DFT results

PBE predicts that a two-dimensional crystal of MoSSe (-1% equibiaxial in-plane strain) (remark: doubtful) has an IP of 5.99 eV.

PBE+U gives LiFe2IO6 (P-31m) a largest single-site spin moment (m_max) of 4.240 μ_B.

GW (G0W0 from PBE) gives tetragonal MgZnO2 (P4/mmm) (-4.5% strain along [100], no Poisson relaxation) a calculated direct band gap of 4.908 eV. In experiments on MgZnO2 (alloy, P63mc), the band gap is 4.5 eV (film).

HSE06@PBE predicts that rhombohedral InGaO3 (R3c) (ε_biax = +1.6% in the (11-20) plane, all other strains zero) has a calculated energy gap of 3.03 eV. As measured, unstrained InGaO3 (β-Ga2O3 type, C2/m) has a band gap of 3.3 eV (approximate).

PBE gives La2Os2Co (Cmce) a magnetization M of 0.00 μB/atom.

rVV10 gives hexagonal TiReTe4 (P-6m2) (at 0.5 GPa) an a-axis lattice constant of 3.737 Å, a unit-cell edge length c of 13.51 Å, a calculated density of 7.566 g cm⁻³, a mean distance to the closest neighbouring atom of 2.774 Å and a mean distance between the titanium site and the 6 closest atoms of 2.804 Å.

PBEsol gives cubic Ti2B (Fd-3m) (at the lattice parameters of Ti2C) an electronic density of states near the Fermi level (within about 0.4 eV) of 0.896 states/eV per atom.

PBEsol+D3(BJ) predicts that HgS (P63mc) (remark: doubtful: it includes the strain energy of another functional's geometry) has a formation energy per atom of -0.19 eV atom⁻¹. When HgS (α, P3121) is measured, the formation enthalpy is -58 kJ/mol.

MS2 gives LaLuO3 (R-3c) a formation energy per atom of -3.61 eV atom⁻¹.

LDA gives orthorhombic MoFeNi2 (Pmmm) a magnetization M of 0.00 μB/atom.

revPBE predicts that BeCd2HgSe4 (Pm) (remark: doubtful; without LO-TO splitting) has a maximum zone-center phonon frequency (no LO-TO splitting) of 560 cm^-1.

PBEsol gives orthorhombic Ti2W5 (Fmmm) (+2% strain applied along the [100] axis) an electronic density of states near the Fermi level (within about 0.2 eV) of 0.853 states/eV per atom, an E(ε) − E(0) of 5.707 meV per atom and a uniaxial stress (+ tensile, − compressive) of 5.892 GPa.

r2SCAN gives orthorhombic CsCuCoF6 (Imma) a largest single-site spin moment (m_max) of 3.120 μ_B.

PBE predicts that cubic Co2RuSi (Fm-3m) has an average volume per atom of 12.0 Å3/atom.

PBE+D3(BJ) gives In3GaTe2Se2 (P3m1) (-4.5% uniaxial strain along [1-100]) an E(ε) − E(0) of 10.77 meV per atom and a uniaxial stress (+ tensile, − compressive) of -2.471 GPa.

LDA (VWN) gives B2 MnPd a magnetization M of 0.00 μB/atom.

PBEsol predicts that orthorhombic AgBi2 (Cmcm) has an average volume per atom of 27.7 Å3/atom.

PBEsol predicts that α-quartz silicon(IV) oxide (P3221) ((11-20) biaxial strain, ε = -0.75%) has a calculated direct band gap of 6.114 eV. Experiment gives unstrained SiO2 (P42/mnm) an optical gap of 8.75 eV (single crystal, 290 K, optical absorption threshold).

revPBE predicts that tetragonal TlGaBi2 (P4/mmm) (at 3 GPa) (remark: doubtful) has an electronic density of states near the Fermi level (within about 0.2 eV) of 0.448 states/eV per atom.

GFN1-xTB (tight binding) predicts that orthorhombic Ga3AlAsP2Sb (Amm2) has an average volume per atom of 23.7 Å3/atom.

PBEsol predicts that rhombohedral Li4Au2GaPb (R3m) (remark: doubtful: it includes the strain energy of another functional's geometry) has a formation energy per atom of -0.44 eV atom⁻¹.

PBE gives trigonal Cd4Hg2SeS5 (P3m1) ((11-20) biaxial strain, ε = +1.5%) an average volume per atom of 27.6 Å3/atom.

PBEsol gives orthorhombic MgY2NiAg (Cmmm) ((100) biaxial strain, ε = +3%) an a-axis lattice constant of 10.42 Å, a b of 11.48 Å, a unit-cell edge length c of 3.717 Å, a calculated density of 5.508 g cm⁻³, a mean distance to the closest neighbouring atom of 2.793 Å and a d_min(Ni–first shell) of 2.492 Å.

mBJ gives tetragonal LiBiZr2O6 (P4/mmm) an electron effective mass m* of 0.66 m_e.